Calculated properties

When In3GaAl3As7 (R3m) is calculated with GFN1-xTB (tight binding), the volume is 24.2 Å³ per atom. When Mg3S5TeZn3 (P3m1) is calculated with DFT-PBE, the electron effective mass is 0.19 m0. We ran vdW-DF-cx on full-Heusler AlCo2Fe (+0.5% uniaxial strain along [001]) (remark: doubtful) and found that its near-Fermi-level density of states (DOS, window half-width ≈ 0.2 eV) is 0.276 states/eV per atom and its spin polarisation of the electronic states near the Fermi level is 60.44 %. We ran PET-OMat-S (machine-learned potential) on ordered Mg0.5Zn0.5O (R-3m) (+2% biaxial strain in the (0001) plane) and found that its volume is 10.2 Å³ per atom. When I2KTl (P-3m1) is calculated with GW (G0W0 from PBE), the calculated band-gap energy is 4.40 eV. We ran WC on tantalum pentoxide (Pmmn) (-2% biaxial strain in the (100) plane) and found that its calculated band-gap energy is 1.93 eV. In the lab, unstrained Ta2O5 (phase not stated) shows a band gap of 4.0 eV. When magnesium oxide (Fm-3m) is calculated with DFT (r2SCAN), the reciprocal of the direction-averaged inverse hole effective mass is 0.894 m0. When tin monoxide (Fm-3m) is calculated with vdW-DF-cx, the energy difference ΔE with respect to the Pmn21 phase is 251.3 meV atom⁻¹. We ran DFT-PBE on CuFe6Ni (P4/mmm) and found that its volume is 11.7 Å³ per atom. We ran DFT (r2SCAN) on CNTiV (Cm) and found that its crystal density is 5.579 g/cm³, its mean distance to the closest neighbouring atom is 2.084 Å, its a-axis lattice constant is 5.140 Å, its lattice parameter b is 2.968 Å, its cell parameter along the c axis is 5.165 Å and its conventional unit cell angle β is 109.4 deg. When CoMoRuTa (Pmmm) is calculated with TPSS, the near-Fermi-level density of states (DOS, window half-width ≈ 0.2 eV) is 1.009 states/eV per atom and the mean magnitude of the group velocity on the Fermi surface is 4.581 10⁵ m/s. We ran DFT-PBEsol on B2 HfCo (Pm-3m) and found that its total magnetic moment per atom is 0.33 μB/atom. When ordered InSb0.2As0.8 (I-4m2) is calculated with DFT-PBEsol, the volume is 29.4 Å³ per atom. When GeLi8O8Si (Amm2) is calculated with DFT-PBEsol, the electron effective mass is 0.63 m0. When In2NP (P-3m1) is calculated with DFT (LDA), the volume is 16.2 Å³ per atom. We ran DFT (r2SCAN) on B2Ga4N3Sb3 (Cm) and found that its heat of formation is 0.06 eV atom⁻¹. We ran B3LYP on anatase-type zirconia and found that its calculated band-gap energy is 5.89 eV. Experiment gives ZrO2 (phase not stated) a band gap of 5.8 eV (indirect). We ran DFT-PBEsol on Cd6S4SeTe (P3m1) and found that its heat of formation is -0.56 eV atom⁻¹. We ran PET-OMAD-S (machine-learned potential) on AlAs6GaIn4 (P3m1) (+0.8% biaxial strain in the (0001) plane) and found that its volume is 26.7 Å³ per atom. When ordered CdSe0.5Te0.5 (P3m1) (-1.5% biaxial strain in the (0001) plane) is calculated with hybrid DFT (HSE06), the calculated band-gap energy is 0.81 eV. When GaInO6Zn3 (R3m) (+2% uniaxial strain along [0001]) is calculated with MACE-MPA-0 (machine-learned potential), the energy difference ΔE with respect to the unstrained lattice is 2.551 meV atom⁻¹ and the σ (uniaxial, tension positive) is 3.347 GPa. We ran MACE-MPA-0 (machine-learned potential) on InLiO (P4222) (remark: without LO-TO splitting) and found that its highest-frequency Γ mode without LO–TO splitting is 784 cm-1. When MnCoAs (P4/nmm) (+2% biaxial strain in the (001) plane) is calculated with DFT-PBEsol, the a-axis lattice constant is 3.655 Å, the cell parameter along the c axis is 5.828 Å, the crystal density is 8.052 g/cm³, the mean distance to the closest neighbouring atom is 2.375 Å, the minimum first-shell distance around Co is 2.354 Å and the maximum distance from Co to its first-shell neighbors is 2.656 Å. When ordered Mg0.75Zn0.25O (R-3m) (-0.5% uniaxial strain along [0001]) is calculated with DFT-PBEsol, the calculated band-gap energy is 3.29 eV. We ran DFT (LDA) on Li2NbO6Os (R3) (+2.4% biaxial strain in the (0001) plane) and found that its strain along the (0001) plane normal is -2.026 %. We ran DFT-PBEsol on Hg2Nb2O7 (Fd-3m) (+0.5% biaxial strain in the (001) plane) and found that its minimum optical phonon frequency ω_min at the Γ point (imaginary modes negative) is -106.6 cm-1. We ran PBE+D3(BJ) on ordered W0.75Mo0.25S2 (Imm2) (+2.25% biaxial strain in the (010) plane, other dimensions held) and found that its reciprocal of the direction-averaged inverse hole effective mass is 0.615 m0, its energy difference ΔE with respect to the unstrained lattice is 15.32 meV atom⁻¹ and its mean in-plane stress σ∥ (positive = tensile) is 6.191 GPa. When MoSi8Ta2W (Cmm2) (-3% biaxial strain in the (100) plane, other dimensions held) is calculated with revPBE, the near-Fermi-level density of states (DOS, window half-width ≈ 0.4 eV) is 0.221 states/eV per atom. We ran vdW-DF-cx on CrLiTe2 (P-3m1) and found that its max. atomic spin moment ms is 3.025 Bohr magnetons. Measurements on it find an ordered moment of 2.36 μB (for Cr, 4 K, neutron powder diffraction). We ran HSE06@PBE on ordered AlP0.75As0.25 (Cm) and found that its calculated band-gap energy is 2.18 eV. When CdO3Sn2 (C2/m) is calculated with DFT (r2SCAN), the reciprocal of the direction-averaged inverse hole effective mass is 1.217 m0. We ran AM05 on Ge6N8Sr (Imm2) (remark: doubtful: it includes the strain energy of another functional's geometry) and found that its heat of formation is -0.24 eV atom⁻¹.